Computed values

With RPBE, we obtain for a (110)-oriented film of silicon(IV) oxide (approximately 9 Å thick) a calculated energy gap of 3.43 eV.
Calculations on Sc2CS(11-20) (space group P3m1, #156) (5.6 Å thick film) with DFT (PBEsol) yield a calculated minimum direct energy gap of 1.076 eV.
With r2SCAN meta-GGA, we obtain for the neutral point defect Ga_Al (site 2 of 2) in GaAl2Sb3 (space group P3m1, #156) (24-atom supercell) a mean outward NN displacement Δr around the defect of -0.009 angstrom and a maximum atomic displacement in the host lattice of 0.011 angstrom.
With DFT-LDA, we obtain for orthorhombic GeS (space group Pnma) a calculated energy gap of 1.00 eV. When GeS (Pnma) is measured, the band gap is 1.65 eV.
Calculations on C40 vanadium disilicide(0001) (space group P6222, #180) (8.5 Å thick film) with DFT (PBEsol) yield a surface formation energy of 2.38 J/m².
Calculations on CdZn3S2Se2 (space group P3m1, #156) with DFT (PBE) yield a lattice parameter a of 4.017 angstrom and a lattice parameter c of 13.33 angstrom.
With DFT (PBE), we obtain for Al3As2P (space group Cmc21) a bulk modulus of 72 GPa.
With PBE+D3(BJ), we obtain for the point defect Sb_Se (site 1 of 3) in SnPtSSe3 (space group P3m1, #156) (1 of 12 replaced) a substitution energy of 0.25 eV.
With r2SCAN meta-GGA, we obtain for chromium monosilicide (space group P213, #198) a mean density of states in a window of roughly ±0.4 eV centred on E_F of 0.918 states/eV per atom.
With r2SCAN+D3(BJ), we obtain for the neutral point defect V_F (next to 4 Cs and 2 Rb) in Cs3RbF4 (space group Pm-3m, #221) (32-atom supercell) a calculated widest DOS gap near the Fermi level E_F of 4.856 eV and a calculated energy separation between the highest filled and lowest empty states of 0.587 eV.
With DFT (PBEsol), we obtain for D019 NbCo3(0001) (8.3 Å thick film) a mean density of states in a window of roughly ±0.2 eV centred on E_F of 1.785 states/eV per atom.
With SevenNet-0 (machine-learned potential), we obtain for Ba2LaTaO6(010) (space group C2/m, #12) (6.0 Å thick film) a surface formation energy of 0.81 J/m².
With DFT (PBEsol), we obtain for PtAu4 (space group R-3m, #166) a lattice parameter a of 2.850 angstrom and a lattice parameter c of 35.26 angstrom.
With SevenNet-l3i5 (machine-learned potential), we obtain for Zn2InGaAl2O8 (space group C2/m, #12) a volume per atom of 10.9 Å³/atom.
With r2SCAN meta-GGA, we obtain for the point defect C_P (site 1 of 2) in a sheet of Ge4P2BrCl (12.5% C doping) (remark: doubtful: the moment doesn't fit the electron count, so bands are partly filled on this k-mesh) a calculated widest DOS gap near the Fermi level E_F of 1.012 eV and a calculated energy separation between the highest filled and lowest empty states of 0.000 eV.
With DFT (PBE), we obtain for cubic sodium metaniobate a volume per atom of 12.6 Å³/atom. Experiment gives it a volume of 12.24 Å³/atom (diffraction).
Calculations on Zn5S4Se (space group Cm) with DFT (PBEsol) yield a calculated widest DOS gap near the Fermi level E_F of 1.370 eV and a calculated energy separation between the highest filled and lowest empty states of 1.370 eV.
With PBE+D3(BJ), we obtain for KNaSe(110) (space group F-43m, #216) (12.9 Å thick film) an electron affinity of 1.67 eV.
Calculations on the (010) surface of Cd2HgS2Se (space group Cm) (8.3 Å film) with HSE06@PBE yield a calculated energy gap of 2.05 eV.
With DFT-LDA, we obtain for GaAlPSb(11-20) (space group P3m1, #156) (4.1 Å thick film) (remark: doubtful: it includes the strain energy of another functional's geometry) a surface formation energy of 0.54 J/m².
With DFT (PBEsol), we obtain for Hf2Sn2TeS3Se4 (space group P1) (remark: doubtful) an orientationally averaged effective hole mass (harmonic average) of 2.329 m_e.
Calculations on Ti2SO(010) (space group Imm2, #44) (12.2 Å thick film) with DFT (PBEsol) yield a work function of 3.65 eV.
With DFT (PBE), we obtain for La3Se2S (space group Immm) a D_calc of 6.129 g cm⁻³, a mean NN distance of 2.976 angstrom, a lattice parameter a of 4.253 angstrom, a unit-cell edge length b of 6.033 angstrom, a lattice parameter c of 12.82 angstrom and an average distance d_avg from S to the 6 nearest atoms of 2.960 angstrom.
Calculations on a sheet of GeBiSbTe4 (space group R3m) (1 layer) with rev-vdW-DF2 (remark: doubtful) yield an electron affinity of 4.45 eV.
With DFT (PBE), we obtain for GeTiO3 (space group P4mm, #99) a lattice parameter a of 3.755 angstrom, a lattice parameter c of 4.706 angstrom, a D_calc of 4.218 g cm⁻³, a mean NN distance of 1.918 angstrom and an average distance d_avg from Ge to the 4 nearest atoms of 2.210 angstrom.
With r2SCAN meta-GGA, we obtain for Ni4AgCuIn2 (space group Pm, #6) a mean density of states in a window of roughly ±0.4 eV centred on E_F of 0.588 states/eV per atom.
With WC, we obtain for a (11-20)-oriented film of Y2ScAlO6 (ca. 8 Å thick, outermost oxygen exchanged for sulfur) an ionization energy of 7.19 eV.
Calculations on TaSiC2(10-10) (space group P63mc, #186) (11.1 Å thick film) with DFT (PBE) yield a work function of 4.02 eV.
With r2SCAN meta-GGA, we obtain for Na4IrO4(001) (space group I4/m, #87) (7.1 Å thick film) (remark: doubtful) a max. atomic spin moment m_s of 1.742 μB.
Calculations on CaSr3 (space group Pm-3m, #221) with PW91 yield an E_f of 0.01 eV per atom.
With r2SCAN meta-GGA, we obtain for the (010) surface of InGa4AlN6 (space group Cm) (4.9 Å film) an ionization energy of 5.89 eV.
Calculations on Mo substituting for Hf (next to 2 C and 4 N) in TiHf2C2N (space group I4mm) (1 in 10) with DFT (PBEsol) yield a substitution energy of 2.66 eV.